Calculated properties

As measured, Mn3(AsO4)2 (phase not stated) has a formation enthalpy of -2366.3 kJ/mol (single crystal, 298.15 K). Within HSE, manganese(II) arsenate (No. 14) is found to have a formation energy of -1.7 eV atom⁻¹.
Cu9Al (Amm2) was studied in r²SCAN, where its formation energy equals 0.0 eV atom⁻¹.
When BaSi2 (Pnma) is measured, the formation enthalpy is -140 kJ/mol (powder, Knudsen effusion vapour pressures). Within r²SCAN, SrSi2-type barium disilicide is found to have a formation energy of -0.4 eV atom⁻¹.
Within r²SCAN, WPt3 (Cm) is found to have a formation energy of -0.3 eV atom⁻¹.
MnPd5Cd4 (No. 10) was studied in r²SCAN, where its formation energy equals -0.5 eV atom⁻¹.
Within HSE06+D3, AsP3S6 (No. 11) is found to have a formation energy of -0.1 eV atom⁻¹.
Within r2SCAN+rVV10, MgAl2TeSe3 (No. 8) is found to have a formation energy of -1.0 eV atom⁻¹.
Nd6Mg22Zr (No. 160) (no spin) was studied in r²SCAN, where its formation energy equals -0.1 eV atom⁻¹.
Nd2PmPa3O12 (No. 70) was studied in r²SCAN, where its formation energy equals -3.9 eV atom⁻¹.
Within r²SCAN, Ta5Re2Pd (No. 123) is found to have a formation energy of -0.3 eV atom⁻¹.
BiAsO3 (No. 33) was studied in r²SCAN, where its formation energy equals -1.3 eV atom⁻¹.
Ca4Fe14O25 (R32) was studied in r2SCAN+U, where its formation energy equals -2.0 eV atom⁻¹.